Computed values

## NbO4Si (space group I4_1/amd)
HSE results
maximum atomic magnetic moment μ_max: 0.56 μ_B
magnetic polarization J: 0.00 T
energy change from FM to the most stable non-FM ordering: -15 meV per magnetic atom

## Ba3RhZn2 (space group Cmcm)
r²SCAN results
net magnetization: 0.00 μB/atom

## (112)-oriented Cd12Nd surface (space group I4/mmm)
r²SCAN results
surface energy γ: 0.72 J m⁻²

## CdCu2GeS2Se2 (space group C2)
strained cells' stresses (r²SCAN) results
longitudinal modulus M passed to AMSET: 107 GPa

## (10-13)-oriented hexagonal GaMnPt surface (space group P6_3/mmc)
r²SCAN results
surface energy γ: 1.33 J m⁻²

## Ba2O24Ti11 (space group P1)
r²SCAN+rVV10 results
net magnetization: 0.00 μB/atom

## Gd2O5Zr (space group Cmcm)
HSE06, on the structure from r²SCAN, of the electrons alone, at long wavelengths results
optical birefringence from the HSE06 hybrid functional: 0.046
n_HSE06: 1.882

## yavapaiite-type BaGe(PO4)2 (space group C2/m)
HSE results
remark: without LO-TO splitting
highest-frequency Γ mode without LO–TO splitting: 1214 cm-1

## C7Re2Sc5 (space group Cmmm)
r²SCAN results
enthalpy of formation: -0.61 eV atom⁻¹

## CuGe4Ti2 (space group Cmcm)
r²SCAN results
atomic volume: 15.4 Å3/atom

## L21 AlCo2Zr
r²SCAN results
atomic volume: 14.1 Å3/atom

## orthorhombic ZnSiN2 (space group Pna21)
HSE results
minimum vertical separation between the two lowest conduction bands near the CBM (HSE06, up to 5 eV): 1.90 eV

## CdI2-type IrTe2
r²SCAN, from the optical spectrum results
Drude plasma frequency: 5.03 eV
measured: plasma energy 4.84 eV (single crystal, in the basal plane, 300 K, reflectance)

## BeTe2Zn (space group P-4m2)
r²SCAN with independent particles and HSE06's gap, at 589 nm results
Δn at 589 nm (for hν < direct Eg): 0.029
n at 589 nm (for ħω < direct Eg): 2.89

## PmSe (space group P63/mmc)
r²SCAN+rVV10 results
atomic volume: 26.2 Å3/atom

## Sc3Se2Si (space group C2/c)
r²SCAN results
enthalpy of formation: -1.54 eV atom⁻¹

## Al2S5Zn2 (space group P2_1)
r²SCANh results
net magnetization: 0.00 μB/atom

## Ca2H6MnO6 (space group P2_1/c)
r²SCAN+U results
enthalpy of formation: -1.86 eV atom⁻¹

## V2AlB6 (space group P6/mmm)
GGA-PBEsol results
atomic volume: 7.8 Å3/atom

## Na4CuO3 (space group Cc)
r²SCAN+U results
theoretical density: 2.93 g/cm3
signed distance to the hull of all other phases (positive above): 29 meV/atom

## AgGe2Te3 (space group Immm)
r²SCAN+rVV10 results
atomic volume: 25.2 Å3/atom

## BaSn2P2 (space group R-3m)
Boltzmann equation in r²SCAN+rVV10 results
mode-averaged phonon linewidth normalized by frequency at room temperature with the r2SCAN meta-GGA: 0.7 %

## AlGa3O6 (space group R-3)
r²SCANh results
atomic volume: 9.3 Å3/atom

## (103)-oriented Al4PdTi3 surface (space group P4/mmm)
r²SCAN results
surface energy γ: 1.84 J m⁻²

## Na2Nb4O11 (space group R-3c)
r²SCANh results
remark: without LO-TO splitting
highest-frequency Γ mode without LO–TO splitting: 889 cm-1

## Sc2Hf3N4 (space group C2/m)
r²SCAN results
atomic volume: 12.8 Å3/atom

## GaIrSc2 (space group Pmmm), no spin
r²SCAN results
atomic volume: 17.6 Å3/atom

## O6SbTlW (space group Ima2)
r²SCAN results
theoretical density: 7.35 g/cm3
signed distance to the hull of all other phases (positive above): -32 meV/atom
E_coh per atom: 5.13 eV atom⁻¹

## cubic perovskite BaNbO3
G0W0@r²SCAN results
G0W0 electron lifetime at 2 eV: 1.4 fs
single-shot GW inelastic MFP of excited electrons at 2 eV: 0.6 nm
single-shot GW inelastic MFP of excited electrons at 5 eV: 1.1 nm

## RbAu4In6 (space group P-6m2)
the bands' velocities (r²SCAN, with PBEsol's spin-orbit correction) results
plasma energy ħω_p calculated with r2SCAN, including any SOC shift: 4.92 eV

## Ba3Nb2S7 (space group I4/mmm)
PBEsol with the coupling to phonons results
Sommerfeld coefficient: 8.00 mJ/(mol K²)

## K6PbSe4 (space group P63mc)
at 0 K, r²SCAN results
max. clamped EO coefficient rij: 0.70 pm/V
highest clamped EO figure of merit n³r: 5.3 pm/V
highest ratio of constant-strain n³r to relative permittivity along the field: 0.67 pm/V